Simulation summary

According to PBEsol+DMFT at 600 K, paramagnetic, BaMnO4 [P212121, #19] (double counting: following, kelvin: 600) has a calculated energy gap of the paramagnetic state from dynamical mean-field theory of 0.0 eV, a correlation-induced mass enhancement calculated with DMFT of 1.7, a DMFT electronic specific heat coefficient per formula unit of 42.1 mJ/(mol K²), a largest long-lived local moment along one axis in paramagnetic DMFT of 0.9 μB and a largest DMFT instantaneous local moment m_inst along the spin quantisation axis of 1.89 μB.
According to PBEsol+DMFT at 600 K, paramagnetic, Ni2MnO3 [P-3m1] (double counting: following, kelvin: 600) has a calculated energy gap of the paramagnetic state from dynamical mean-field theory of 3.8 eV, a largest long-lived local moment along one axis in paramagnetic DMFT of 4.8 μB and a largest DMFT instantaneous local moment m_inst along the spin quantisation axis of 4.83 μB.
According to PBEsol+DMFT at 600 K, paramagnetic, NaMnS2 [C2/m, #12] (kelvin: 600) has a calculated energy gap of the paramagnetic state from dynamical mean-field theory of 0.7 eV, a largest long-lived local moment along one axis in paramagnetic DMFT of 4.1 μB and a largest DMFT instantaneous local moment m_inst along the spin quantisation axis of 4.16 μB.
According to PBEsol+DMFT at 600 K, paramagnetic, NaMnP [P4/nmm] (double counting: following, kelvin: 600) has a calculated energy gap of the paramagnetic state from dynamical mean-field theory of 0.9 eV, a largest long-lived local moment along one axis in paramagnetic DMFT of 4.4 μB and a largest DMFT instantaneous local moment m_inst along the spin quantisation axis of 4.48 μB.
According to PBEsol+DMFT at 600 K, paramagnetic, Na2NiScO4 [P-1, #2] (double counting: following, kelvin: 600) has a calculated energy gap of the paramagnetic state from dynamical mean-field theory of 0.4 eV, a largest long-lived local moment along one axis in paramagnetic DMFT of 1.0 μB and a largest DMFT instantaneous local moment m_inst along the spin quantisation axis of 1.37 μB.
At the PBEsol+DMFT at 600 K, paramagnetic level, KLa2NiO5 [P21/c, #14] (double counting: following, kelvin: 600) shows a calculated energy gap of the paramagnetic state from dynamical mean-field theory of 1.6 eV, a largest long-lived local moment along one axis in paramagnetic DMFT of 1.1 μB and a largest DMFT instantaneous local moment m_inst along the spin quantisation axis of 1.36 μB.
At the PBEsol+DMFT at 600 K, paramagnetic level, Sr2CrRuO6 [R-3, #148] (double counting: following, kelvin: 600) shows a calculated energy gap of the paramagnetic state from dynamical mean-field theory of 1.3 eV, a largest long-lived local moment along one axis in paramagnetic DMFT of 2.8 μB and a largest DMFT instantaneous local moment m_inst along the spin quantisation axis of 3.02 μB.
At the PBEsol+DMFT at 600 K, paramagnetic level, Na2CoS2 [Ibam, #72] (double counting: following, kelvin: 600) shows a calculated energy gap of the paramagnetic state from dynamical mean-field theory of 2.3 eV, a largest long-lived local moment along one axis in paramagnetic DMFT of 2.7 μB and a largest DMFT instantaneous local moment m_inst along the spin quantisation axis of 2.79 μB.
At the PBEsol+DMFT at 600 K, paramagnetic level, LiLa2RuO6 [R-3, #148] (double counting: following, kelvin: 600) shows a calculated energy gap of the paramagnetic state from dynamical mean-field theory of 1.2 eV, a largest long-lived local moment along one axis in paramagnetic DMFT of 2.3 μB and a largest DMFT instantaneous local moment m_inst along the spin quantisation axis of 2.64 μB.
At the PBEsol+DMFT at 600 K, paramagnetic level, CoSiF6 [C2/m, #12] (double counting: following, kelvin: 600) shows a calculated energy gap of the paramagnetic state from dynamical mean-field theory of 6.1 eV, a largest long-lived local moment along one axis in paramagnetic DMFT of 2.9 μB and a largest DMFT instantaneous local moment m_inst along the spin quantisation axis of 2.96 μB.
At the PBEsol+DMFT at 600 K, paramagnetic level, YFeO2 [R-3m, #166] (double counting: following, kelvin: 600) shows a calculated energy gap of the paramagnetic state from dynamical mean-field theory of 1.4 eV, a largest long-lived local moment along one axis in paramagnetic DMFT of 3.1 μB and a largest DMFT instantaneous local moment m_inst along the spin quantisation axis of 3.14 μB.
At the PBEsol+DMFT at 600 K, paramagnetic level, O3-type NaCrO2 (double counting: following, kelvin: 600) shows a calculated energy gap of the paramagnetic state from dynamical mean-field theory of 3.0 eV, a largest long-lived local moment along one axis in paramagnetic DMFT of 2.9 μB and a largest DMFT instantaneous local moment m_inst along the spin quantisation axis of 3.06 μB.
According to PBEsol+DMFT at 600 K, paramagnetic, Ca4Fe3TaO12 [P-1, #2] (double counting: following, kelvin: 600) has a calculated energy gap of the paramagnetic state from dynamical mean-field theory of 0.9 eV, a largest long-lived local moment along one axis in paramagnetic DMFT of 4.6 μB and a largest DMFT instantaneous local moment m_inst along the spin quantisation axis of 4.63 μB.
According to PBEsol+DMFT at 600 K, paramagnetic, CrSbO3 [R-3, #148] (double counting: following, kelvin: 600) has a calculated energy gap of the paramagnetic state from dynamical mean-field theory of 2.5 eV, a largest long-lived local moment along one axis in paramagnetic DMFT of 2.9 μB and a largest DMFT instantaneous local moment m_inst along the spin quantisation axis of 3.06 μB.
At the PBEsol+DMFT at 600 K, paramagnetic level, Sr2FeRuO6 [P-1, #2] (double counting: following, kelvin: 600) shows a calculated energy gap of the paramagnetic state from dynamical mean-field theory of 0.8 eV, a largest long-lived local moment along one axis in paramagnetic DMFT of 4.6 μB and a largest DMFT instantaneous local moment m_inst along the spin quantisation axis of 4.64 μB.
At the PBEsol+DMFT at 600 K, paramagnetic level, NiAs-type MnO [P63/mmc, #194] (double counting: following, kelvin: 600) shows a calculated energy gap of the paramagnetic state from dynamical mean-field theory of 3.2 eV, a largest long-lived local moment along one axis in paramagnetic DMFT of 4.8 μB and a largest DMFT instantaneous local moment m_inst along the spin quantisation axis of 4.85 μB. In experiments on MnO (Fm-3m), the band gap is 4.13 eV (powder, UV-vis spectroscopy).
According to PBEsol+DMFT at 600 K, paramagnetic, CsVCl3 [P63/mmc] (double counting: following, kelvin: 600) has a calculated energy gap of the paramagnetic state from dynamical mean-field theory of 2.6 eV, a largest long-lived local moment along one axis in paramagnetic DMFT of 2.9 μB and a largest DMFT instantaneous local moment m_inst along the spin quantisation axis of 3.01 μB.
At the PBEsol+DMFT at 600 K, paramagnetic level, K2NiF4-type Sr2VO4 (double counting: following, kelvin: 600) shows a calculated energy gap of the paramagnetic state from dynamical mean-field theory of 0.0 eV, a correlation-induced mass enhancement calculated with DMFT of 2.6, a DMFT electronic specific heat coefficient per formula unit of 33.8 mJ/(mol K²), a largest long-lived local moment along one axis in paramagnetic DMFT of 0.8 μB and a largest DMFT instantaneous local moment m_inst along the spin quantisation axis of 1.56 μB. In experiments on Sr2VO4 (I4/mmm), the band gap is 0.2 eV (film, optical conductivity).
According to PBEsol+DMFT at 600 K, paramagnetic, Cs2MnCl5 [P4/mmm] (double counting: following, kelvin: 600) has a calculated energy gap of the paramagnetic state from dynamical mean-field theory of 0.4 eV, a largest long-lived local moment along one axis in paramagnetic DMFT of 4.1 μB and a largest DMFT instantaneous local moment m_inst along the spin quantisation axis of 4.16 μB.
At the PBEsol+DMFT at 600 K, paramagnetic level, spinel Co2GeO4 (double counting: following, kelvin: 600) shows a calculated energy gap of the paramagnetic state from dynamical mean-field theory of 3.0 eV, a largest long-lived local moment along one axis in paramagnetic DMFT of 2.9 μB and a largest DMFT instantaneous local moment m_inst along the spin quantisation axis of 2.89 μB. In experiments on Co2GeO4 (Fd-3m), the band gap is 3.16 eV (diffuse reflectance).
According to PBEsol+DMFT at 600 K, paramagnetic, MnCrO4 [Cmcm, #63] (double counting: following, kelvin: 600) has a calculated energy gap of the paramagnetic state from dynamical mean-field theory of 1.5 eV, a largest long-lived local moment along one axis in paramagnetic DMFT of 4.7 μB and a largest DMFT instantaneous local moment m_inst along the spin quantisation axis of 4.75 μB.
According to PBEsol+DMFT at 600 K, paramagnetic, La2MgCoO6 [R-3, #148] (double counting: following, kelvin: 600) has a calculated energy gap of the paramagnetic state from dynamical mean-field theory of 0.7 eV, a largest long-lived local moment along one axis in paramagnetic DMFT of 1.0 μB and a largest DMFT instantaneous local moment m_inst along the spin quantisation axis of 1.53 μB.
At the PBEsol+DMFT at 600 K, paramagnetic level, Mg5CoO6 [C2/m, #12] (double counting: following, kelvin: 600) shows a calculated energy gap of the paramagnetic state from dynamical mean-field theory of 5.6 eV, a largest long-lived local moment along one axis in paramagnetic DMFT of 2.9 μB and a largest DMFT instantaneous local moment m_inst along the spin quantisation axis of 2.90 μB.
According to PBEsol+DMFT at 600 K, paramagnetic, Ba2La2Mn4O11 [Cmmm, #65] (double counting: following, kelvin: 600) has a calculated energy gap of the paramagnetic state from dynamical mean-field theory of 1.0 eV, a largest long-lived local moment along one axis in paramagnetic DMFT of 3.9 μB and a largest DMFT instantaneous local moment m_inst along the spin quantisation axis of 3.96 μB.
At the PBEsol+DMFT at 600 K, paramagnetic level, hausmannite (Mn3O4) (double counting: following, kelvin: 600) shows a calculated energy gap of the paramagnetic state from dynamical mean-field theory of 2.1 eV, a largest long-lived local moment along one axis in paramagnetic DMFT of 4.8 μB and a largest DMFT instantaneous local moment m_inst along the spin quantisation axis of 4.83 μB.
According to PBEsol+DMFT at 600 K, paramagnetic, MgCoB2O5 [P-1, #2] (double counting: following, kelvin: 600) has a calculated energy gap of the paramagnetic state from dynamical mean-field theory of 4.9 eV, a largest long-lived local moment along one axis in paramagnetic DMFT of 2.9 μB and a largest DMFT instantaneous local moment m_inst along the spin quantisation axis of 2.91 μB.
At the PBEsol+DMFT at 600 K, paramagnetic level, La2Be2MnO7 [P21212, #18] (double counting: following, kelvin: 600) shows a calculated energy gap of the paramagnetic state from dynamical mean-field theory of 1.2 eV, a largest long-lived local moment along one axis in paramagnetic DMFT of 2.9 μB and a largest DMFT instantaneous local moment m_inst along the spin quantisation axis of 3.10 μB.
According to PBEsol+DMFT at 600 K, paramagnetic, Sr3Fe3O8 [Cm, #8] (double counting: following, kelvin: 600) has a calculated energy gap of the paramagnetic state from dynamical mean-field theory of 0.5 eV, a largest long-lived local moment along one axis in paramagnetic DMFT of 4.5 μB and a largest DMFT instantaneous local moment m_inst along the spin quantisation axis of 4.59 μB.
At the PBEsol+DMFT at 600 K, paramagnetic level, CrF3 [R-3c, #167] (double counting: following, kelvin: 600) shows a calculated energy gap of the paramagnetic state from dynamical mean-field theory of 3.8 eV, a largest long-lived local moment along one axis in paramagnetic DMFT of 2.9 μB and a largest DMFT instantaneous local moment m_inst along the spin quantisation axis of 3.02 μB.
At the PBEsol+DMFT at 600 K, paramagnetic level, LiCoBO3 [P-1] (double counting: following, kelvin: 600) shows a calculated energy gap of the paramagnetic state from dynamical mean-field theory of 4.8 eV, a largest long-lived local moment along one axis in paramagnetic DMFT of 2.9 μB and a largest DMFT instantaneous local moment m_inst along the spin quantisation axis of 2.90 μB.
At the PBEsol+DMFT at 600 K, paramagnetic level, Ba2CaMn2Bi2O2 [I4/mmm] (double counting: following, kelvin: 600) shows a calculated energy gap of the paramagnetic state from dynamical mean-field theory of 0.9 eV, a largest long-lived local moment along one axis in paramagnetic DMFT of 4.7 μB and a largest DMFT instantaneous local moment m_inst along the spin quantisation axis of 4.76 μB.
At the PBEsol+DMFT at 600 K, paramagnetic level, TlVI3 [P63/mmc, #194] (double counting: following, kelvin: 600) shows a calculated energy gap of the paramagnetic state from dynamical mean-field theory of 1.5 eV, a largest long-lived local moment along one axis in paramagnetic DMFT of 3.0 μB and a largest DMFT instantaneous local moment m_inst along the spin quantisation axis of 3.10 μB.